First-principles data

When a neutral fluorine-site vacancy in chromium(III) fluoride (R3̄c) (32-atom cell) is calculated with DFT (PBE), the net spin moment of the cell is 25 μB and the largest spin moment on one atom is 2.658 μB. We ran DFT (PBE) on a neutral S-on-Se antisite in Cd3SSeTe (Imm2) (30-atom cell) and found that its mean outward shift of the defect site's first shell of neighbours is -0.090 Å and its largest shift of a host atom is 0.103 Å. We ran DFT (PBE) on the (010) surface of Ag2CuSn (P21/m) (9.1 Å film) and found that its density of states within about 0.2 eV of the Fermi level is 0.270 states/eV per atom. We ran DFT (PBE) on a neutral H interstitial in RbLuO2 (R-3m) (28-atom cell) and found that its net spin moment of the cell is 0.926 μB and its largest spin moment on one atom is 0.056 μB. We ran DFT (PBE) on a neutral Ag vacancy in Cs2RbAgF6 (Fm-3m) (40-atom cell, from the pure elements) and found that its formation energy is 5.1 eV. When the (100) surface of CdZn2S3 (I-4m2) (3.9 Å film) is calculated with HSE06@PBE, the theoretical band gap is 3.4 eV. We ran DFT (r2SCAN) on a neutral boron-site vacancy (site 11 of 12) in AsB₆Ga (C2) (32-atom cell, from the pure elements) and found that its formation energy is 1.8 eV. We ran DFT (r2SCAN) on sulfur on the nitrogen site in vanadium nitride (P6₃/mmc) (5.56% S) and found that its lattice constant a is 2.779 Å, its lattice constant c is 5.312 Å, its mean distance from the doped site to its 6 nearest neighbours is 2.239 Å and its change in volume per atom is 3.020 %. We ran MACE-MPA-0 (machine-learned potential) on Cs2IBr (P4/mmm) and found that its energy of mixing from CsBr and CsI in the Pm-3m structure is 14.85 meV/atom. We ran DFT (PBE) on the (0001) face of hcp copper (P6₃/mmc) (6.3 Å film) (remark: doubtful) and found that its density of states within about 0.2 eV of the Fermi level is 0.361 states/eV per atom. We ran DFT-LDA on a neutral P-on-Al antisite in InAlAsP (P3m1) (36-atom cell) and found that its theoretical widest gap near the Fermi level is 0.241 eV and its theoretical gap between filled and empty levels is 0.241 eV. When tin on the zirconium site in CHfNZr (R3m) (1 in 7) is calculated with DFT (PBE), the density of states within about 0.4 eV of the Fermi level is 0.260 states/eV per atom. When the (0001) surface of ScCd3 (P63/mmc) (9.6 Å film) is calculated with DFT (r2SCAN) (remark: doubtful), the density of states within about 0.2 eV of the Fermi level is 0.605 states/eV per atom. When a neutral oxygen-site vacancy (next to 2 Cd, 1 Mg and 1 Sn) in CdMg₂O₄Sn (Pm) (32-atom cell, from the pure elements) is calculated with DFT-LDA (remark: doubtful: it includes the strain energy of another functional's geometry), the formation energy is 4.2 eV. When the (100) face of tetragonal yttrium dicarbide (I4/mmm) (5.4 Å film) is calculated with DFT (r2SCAN), the surface energy is 1.4 J/m². When rock-salt ZnO (Fm-3m) is calculated with DFT (PBEsol), the volume is 10 Å³ per atom. Experiment gives ZnO (P63mc) a volume of 11.90 Å³/atom (293 K, diffraction). When ZrSiN2O (Cm) is calculated with SevenNet-0 (machine-learned potential), the bulk modulus is 99 GPa. When GeO₈SiZr₂ (I4̄) is calculated with DFT (PBE), the shear modulus (Hill average) is 87.02 GPa, the Young's modulus (Hill average) is 229.5 GPa, the elastic constant C11 is 386.7 GPa, the elastic constant C12 is 178.2 GPa, the elastic constant C13 is 131.3 GPa and the elastic constant C33 is 282.7 GPa. When an ultrathin sheet of nickel bromide (R3̄m) (1 layer) is calculated with r²SCAN+rVV10, the largest spin moment on one atom is 1.538 μB. We ran DFT (PBE) on In2PSb (P3m1) and found that its theoretical gap between filled and empty levels is 0.000 eV. When a neutral hafnium-site vacancy in HfSi₄Ti (F222) (36-atom cell) is calculated with DFT (PBE), the density of states within about 0.4 eV of the Fermi level is 0.418 states/eV per atom. We ran DFT (PBE) on an ultrathin sheet of PtS₂Te₂Zr (Pm) (1 layer) (remark: doubtful: it includes the strain energy of another functional's geometry) and found that its formation energy is -0.7 eV per atom. When AsBr₃Sr₃ (Pm3̄m) is calculated with DFT (r2SCAN), the hole mass (harmonic mean over directions) is 0.413 m_e, the shear modulus (Hill average) is 20.87 GPa, the Young's modulus (Hill average) is 51.56 GPa, the elastic constant C11 is 79.45 GPa, the elastic constant C12 is 8.99 GPa and the elastic constant C44 is 14.49 GPa. We ran PBE+D3(BJ) on the (110) face of cubic boron arsenide (5.1 Å film) (remark: doubtful: it includes the strain energy of another functional's geometry) and found that its surface energy is 1.9 J/m². When a film, in (101̄0) orientation, of titanium (about 14 Å thick) is calculated with DFT (PBEsol), the density of states within about 0.2 eV of the Fermi level is 1.218 states/eV per atom. When the (110) face of tin monosulfide (Pnma) (7.5 Å film) is calculated with DFT-LDA (remark: doubtful: it includes the strain energy of another functional's geometry), the surface energy is 0.5 J/m². We ran DFT-LDA on Mg3Cu5 (C222) and found that its volume is 13 Å³ per atom. We ran DFT-LDA on HInO₂ (Pmn2₁) and found that its formation energy is -1.7 eV per atom. We ran SCAN on CSi₅ (P6̄m2) and found that its density of states within about 0.4 eV of the Fermi level is 0.100 states/eV per atom. When a neutral selenium-site vacancy (site 1 of 4) in MoNb₃S₄Se₄ (Pm) (24-atom cell) is calculated with PBE+D3(BJ), the mean outward shift of the defect site's first shell of neighbours is 0.058 Å and the largest shift of a host atom is 0.278 Å. We ran DFT (PBEsol) on FeLiO₄V (Cmcm) and found that its formation energy is -2.0 eV per atom. When an ultrathin sheet of magnesium bromide is calculated with DFT (PBEsol), the ionization energy is 6.7 eV.